DFT results

| crystal | space group | system | theory | remark | V/N [Å^3/atom] | expt. |
|---|---|---|---|---|---|---|
| C$_{13}$H$_{11}$Br$_2$N$_2$Sb | Cm | at 2 GPa | HSE06 | - | 12 | C13H11Br2N2Sb (Cm) at ambient pressure: volume 12.23 Å³/atom (120 K, diffraction) |
| Si2CN4 | Aea2 | -3% biaxial strain in the (010) plane | PET-OMat-S (machine-learned potential) | - | 13 | - |
| CdHgTe2 | P4/mmm | - | MACE-MPA-0 (machine-learned potential) | - | 29 | - |
| CdGeTeO$_6$ | P312 | - | SevenNet-l3i5 (machine-learned potential) | - | 13 | - |
| Sc$_6$IrCo$_5$ | Cmmm | +1.5% uniaxial strain along [001] | r2SCAN | doubtful | 16 | - |
| TaNb$_2$Ni$_2$Al$_7$ | Cm | +1% biaxial strain in the (100) plane | r2SCAN | - | 15 | - |
| Cu3TeS3F | R3m | - | r2SCAN | - | 18 | - |
| ordered Cd$_{0.6}$Hg$_{0.4}$Se | R3m | - | Stillinger-Weber (force field) | - | 28 | - |
| HfTiGe | P4/nmm | +3% biaxial strain in the (110) plane | PET-OMAD-S (machine-learned potential) | - | 18 | - |
| Ti$_2$TaVN$_2$ | P4mm | -0.5% biaxial strain in the (100) plane | r2SCAN | - | 12 | - |
| Y2CoPd3 | R-3m | - | MACE-MPA-0 (machine-learned potential) | - | 19 | - |
| CrPd$_2$Cu | Fmmm | - | MACE-MPA-0 (machine-learned potential) | - | 14 | - |